* Ag2Cu2Al (Immm), (100) plane strained biaxially by -2.4%: r2SCAN DOS within ~0.2 eV of E_F 0.263 states/eV per atom, strain-induced change in total energy 8.230 meV atom⁻¹, average in-plane stress (tensile positive) -3.647 GPa
* Sc3Y2N5 (I4/mmm), using the Sc3In2N5 cell parameters: WC DOS within ~0.2 eV of E_F 0.031 states/eV per atom
* Heusler FeCo2Si: r2SCAN (remark: doubtful) DOS within ~0.2 eV of E_F 0.203 states/eV per atom, spin polarization ratio near the Fermi energy 38.06 %
* PbSe (P6_3/mmc): vdW-DF-cx DOS within ~0.2 eV of E_F 0.027 states/eV per atom, G_VRH 24.34 GPa, aggregate Young's modulus Y (VRH) 63.04 GPa, energy relative to the rock-salt phase 56.12 meV atom⁻¹, Poisson's ratio (Voigt–Reuss–Hill average) 0.295, isotropic aggregate V_P 3.234 km/s; vs expt.: PbSe (Fm-3m): shear modulus = 26.2 GPa (isotropic average of measured elastic constants), Young's modulus = 64.8 GPa, Poisson's ratio = 0.291 (isotropic average of measured elastic constants); PbSe (NaCl type, Fm-3m): longitudinal speed of sound = 3220 m/s
* half-Heusler MnPtSn (F-43m), at 6 GPa: PBE DOS within ~0.2 eV of E_F 0.607 states/eV per atom, average Fermi velocity 5.120 10⁵ m/s, spin polarization ratio near the Fermi energy -20.09 %, maximum spin magnetic moment on a single atom 3.592 μ_B; vs expt.: MnPtSn (cubic half-Heusler, F-43m) at ambient pressure: ordered moment = 3.52 μB (for Mn, 2 K, powder neutron diffraction)
* GaInNSb (R3m): r2SCAN DOS within ~0.2 eV of E_F 0.244 states/eV per atom
* BaSrHfNbO6 (F-43m): PBEsol DOS within ~0.2 eV of E_F 0.215 states/eV per atom
* AgAuSn (I4/mmm), [110] axis strained uniaxially by -1.5%: PBEsol DOS within ~0.2 eV of E_F 0.347 states/eV per atom, axial stress under uniaxial loading (tensile positive) -1.146 GPa
* FeMn2Pt (Pmmm): PBE (remark: not the ground state) DOS within ~0.2 eV of E_F 1.410 states/eV per atom, average Fermi velocity 2.526 10⁵ m/s, maximum spin magnetic moment on a single atom 0.000 μ_B
* ScNbMo2Fe2 (Imm2), [010] axis strained uniaxially by -0.5%: PW91 DOS within ~0.2 eV of E_F 1.121 states/eV per atom, strain-induced change in total energy 0.307 meV atom⁻¹, axial stress under uniaxial loading (tensile positive) -1.134 GPa
* BiPbO2 (P6_3/mmc): revPBE DOS within ~0.2 eV of E_F 0.500 states/eV per atom
* V3Cr3Ga2 (Pmm2), applied [001]–[010] shear of +1.12%: PBE DOS within ~0.2 eV of E_F 1.030 states/eV per atom, strain-induced change in total energy 0.335 meV atom⁻¹, shear stress τ 0.749 GPa